Computed values

With PBE+D3(BJ), we obtain for the (110) face of InN (space group F-43m) (film thickness 10.6 Å) a computed lowest direct bandgap of 0.483 eV. As measured, bulk InN (zincblende, F-43m) has a band gap of 0.61 eV (direct).
Calculations on CdSbS2Cl (space group Pnma) with DFT (LDA) yield a computed lowest direct bandgap of 1.624 eV.
With PBE0@PBE, we obtain for a freestanding sheet of ordered Hf0.5Zr0.5S2 (space group C2/m) (1L nanosheet) a computed lowest direct bandgap of 2.798 eV.
Calculations on the (010) face of RbKCu2O4 (space group Amm2) (film thickness 4.7 Å) with PW91 yield a computed lowest direct bandgap of 1.198 eV.
Calculations on the (100) face of Ga3PAs2 (space group Pmn21) (film thickness 5.9 Å) with HSE06@PBE yield a computed lowest direct bandgap of 1.406 eV.
Calculations on the (11-20) surface of Cd2AsBr (space group P3m1) (4.4 Å film) with DFT-HSE06 yield a computed lowest direct bandgap of 2.999 eV.
Calculations on zincblende GaN with PBE0@PBE yield a computed lowest direct bandgap of 3.387 eV. In the lab, it shows a band gap of 3.23 eV (cubic, 300 K).
With HSE06@PBE, we obtain for the (010) face of GaAl2P2As (space group Imm2) (film thickness 9.8 Å) a computed lowest direct bandgap of 1.880 eV.
With HSE03, we obtain for the (10-10) face of Pb3STe2 (space group P-3m1) (film thickness 11.7 Å) a computed lowest direct bandgap of 0.815 eV.
Calculations on a (0001) film of Li3Bi (about 8 Å thick) with PBEsol+D3(BJ) yield a computed lowest direct bandgap of 0.982 eV.
Calculations on a freestanding sheet of Sb2S3 (space group C2/m) (2-layer stack) with PBE+D3(BJ) yield a computed lowest direct bandgap of 1.056 eV. In experiments on bulk Sb2S3 (Pnma), the smallest direct gap is 1.72 eV (single crystal, direct, optical absorption).
With LDA (VWN), we obtain for the (110) face of ordered Sc0.5Al0.5N (space group P4/mmm) (film thickness 8.6 Å) a computed lowest direct bandgap of 1.248 eV.
Calculations on a sheet of PtS2 (space group P-3m1) (3 layers) with DFT-HSE06 yield a computed lowest direct bandgap of 1.764 eV.
Calculations on Al2S3 (space group R-3c) with DFT-r2SCAN yield a computed lowest direct bandgap of 3.178 eV. Experiment gives Al2S3 (P61) a band gap of 4.1 eV.
Calculations on the (10-10) face of InAlO3 (space group P63/mmc) (film thickness 5.6 Å) with DFT-HSE06 yield a computed lowest direct bandgap of 3.079 eV.
Calculations on the (100) face of ordered Ge0.5Si0.5O2 (space group Cmmm) (film thickness 9.2 Å) with DFT-r2SCAN yield a computed lowest direct bandgap of 3.417 eV.
With HSE06@PBE, we obtain for GeP (space group C2/m) a computed lowest direct bandgap of 0.795 eV. Experimentally, GeP (C2/m) has a band gap of 0.9 eV.
With HSE06@PBE, we obtain for the (110) face of zincblende BN (film thickness 5.1 Å) a computed lowest direct bandgap of 4.876 eV. Experiment gives BN (hexagonal (h-BN), P63/mmc) a smallest direct gap of 6.4 eV (film, 300 K, photocurrent spectroscopy).
Calculations on a freestanding sheet of 1T-PtSe2 (2-layer stack) with DFT (LDA) yield a computed lowest direct bandgap of 0.741 eV.
Calculations on a (0001) film of Ge3N4 (about 8 Å thick, with As for the outermost N) with DFT-PBEsol yield a computed lowest direct bandgap of 0.941 eV.
With DFT-PBEsol, we obtain for rocksalt NaBr a computed lowest direct bandgap of 4.054 eV. In the lab, NaBr (Fm-3m) shows a band gap of 7.5 eV (NaCl structure).
With PBE0@PBE, we obtain for zincblende GaSb (space group F-43m) a computed lowest direct bandgap of 1.603 eV. In experiments on it, the band gap is 0.7 eV (ZnS type, 298 K).
Calculations on HfO2 (space group P21212) with HSE06@PBE yield a computed lowest direct bandgap of 5.678 eV. Experimentally, HfO2 (monoclinic, P21/c) has a smallest direct gap of 5.61 eV (powder, 300 K, diffuse reflectance).
With DFT (LDA), we obtain for a sheet of Janus SnSSe (space group P3m1) (1 layer) a computed lowest direct bandgap of 1.314 eV.